We ran optB88-vdW on perovskite ZnKF3 (at 10 GPa) and found that its average volume per atom is 12 Å³ per atom. In experiments on ZnKF3 (Pm-3m) at ambient pressure, the volume is 13.29 Å³/atom (diffraction).
When ordered Al0.5Ga0.5Se (Cm, #8) is calculated with rVV10, the hole effective mass m_h* harmonically averaged over directions is 0.949 mₑ, the VRH shear modulus G is 15.75 GPa, the Young's modulus E in the Hill approximation is 39.87 GPa and the ν_H is 0.266.